DFT results

Q: What does r2SCAN+rVV10 give for tetragonal CrAsO₄ (I4₁md)?
A: The magnetic moment per atom is 0.00 μB per atom.

Task: estimate the r2SCAN+rVV10 result for LiC3I (P-1).
Answer: crystal density 3.30 g/cm³, decomposition energy ΔE_d (compound minus competing phases) 33 meV atom⁻¹, cohesive energy 5.75 eV per atom and electronic density of states at the Fermi level N(E_F) 0.00 per eV per atom

Task: estimate the r2SCANh result for triclinic CsAs₃O₄Cl₂ (P1).
Answer: computed E_g 4.67 eV

Task: estimate the r²SCAN result for hexagonal V₂P (P-62m).
Answer: magnetic moment per atom 0.00 μB per atom

Task: estimate the r2SCAN+rVV10 result for EuB2OF6 (P1) (remark: the magnetic order is undecided).
Answer: largest atomic magnetic moment 6.82 Bohr magnetons, saturation magnetization 0.75 T and lowest energy among non-FM spin configurations, referenced to FM 0.0 meV per magnetic atom

Task: estimate the r2SCAN+U result for NiMn(AsO4)F (C2/c).
Answer: crystal density 4.49 g/cm³

Task: estimate the r²SCAN result for orthorhombic K₂PdO₂ (Immm).
Answer: cell volume per atom 16.1 Å3/atom

Q: What does r2SCAN+U+rVV10 give for tetragonal LiNiO₂ (I4₁/amd)?
A: The cell volume per atom is 8.2 Å3/atom.

Q: What does r²SCAN give for monoclinic Ba(OH)₂·H₂O (Cm)?
A: The cell volume per atom is 10.2 Å3/atom.

Task: estimate the GGA-PBE result for cubic Ir₂FeGa (Fm-3m).
Answer: magnetic moment per atom 1.08 μB per atom

Q: What does r²SCAN give for RbBF4 (Pnma)?
A: The cell volume per atom is 15.1 Å3/atom.
As measured, it has a volume of 15.61 Å³/atom (diffraction).

Q: What does r2SCAN+rVV10 give for NaMn2SbTe (P4/nmm)?
A: The spin polarisation of the current along its most favourable direction is 0.0 %, the maximum altermagnetic spin splitting is 0.00 eV, the mean altermagnetic spin-splitting energy ⟨ΔE⟩ is 0.000 eV and the altermagnetic (AM) stabilisation energy ΔE = min(E_non-AM) − min(E_AM) is -0.5 meV per magnetic atom.

Q: What does r2SCAN+rVV10 give for monoclinic ReCl₄ (P2/c)?
A: The cell volume per atom is 24.5 Å3/atom.

Task: estimate the rev-vdW-DF2 result for orthorhombic PbICl (Pnma).
Answer: crystal density 6.76 g/cm³ and decomposition energy ΔE_d (compound minus competing phases) -2 meV atom⁻¹

Task: estimate the r²SCAN result for A15 Zr3Sn (Pm-3n).
Answer: cell volume per atom 22.4 Å3/atom
As measured, it has a volume of 22.31 Å³/atom (diffraction).

Q: What does r2SCAN linear response, mean field give for PbFe2Se4 (I422) (transition: Néel)?
A: The mean-field Néel temperature T_N from linear-response theory is 1706 K.

Task: estimate the r2SCAN+rVV10 result for NaAs4O6Br (C2/m).
Answer: cell volume per atom 16.9 Å3/atom
When NaAs4O6Br (Pnma) is measured, the volume is 16.65 Å³/atom (diffraction).

Q: What does r²SCAN give for Hg3(AsO4)Cl (P213)?
A: The ΔH_f is -0.87 eV per atom.

Q: What does DD-r2SCANH give for tetragonal NaLi₄F₅ (I4/mmm)?
A: The computed E_g is 14.62 eV.

Task: estimate the r²SCAN result for monoclinic KBiP₂S₆ (P2₁).
Answer: crystal density 3.32 g/cm³, decomposition energy ΔE_d (compound minus competing phases) -17 meV atom⁻¹ and cohesive energy 3.39 eV per atom

Task: estimate the r²SCAN result for orthorhombic CaAuIn (Pnma).
Answer: crystal density 8.15 g/cm³, decomposition energy ΔE_d (compound minus competing phases) -44 meV atom⁻¹, cohesive energy 3.40 eV per atom and electronic density of states at the Fermi level N(E_F) 0.38 per eV per atom

Task: estimate the r2SCAN+U result for orthorhombic CaMnO₃ (Imma).
Answer: largest atomic magnetic moment 2.52 Bohr magnetons, saturation magnetization 0.00 T and lowest energy among non-FM spin configurations, referenced to FM -30 meV per magnetic atom
When CaMnO3 (perovskite, Pnma) is measured, the ordered moment is 2.7 μB (for Mn, 97% of Mn as Mn4+).

Q: What does r²SCAN give for Sc2S3 (Pnma)?
A: The magnetic moment per atom is 0.00 μB per atom.

Q: What does r²SCAN give for tetragonal VMoO₅ (P4/n) (bands: r2scan)?
A: The energy width of the frontier d-orbital band is 1.22 eV, the largest transfer integral within the frontier d-band manifold is 0.143 eV, the dimensionality of the strong-hopping network is 2 and the energy spread of the frontier d-orbital levels is 0.00 eV.